DFT results

1. LiH2PO4 in Fdd2: r2SCAN V/N 9.1 A^3/atom; vs experimental value: LiH2PO4 (Pna21): volume = 10.29 Å³/atom (diffraction)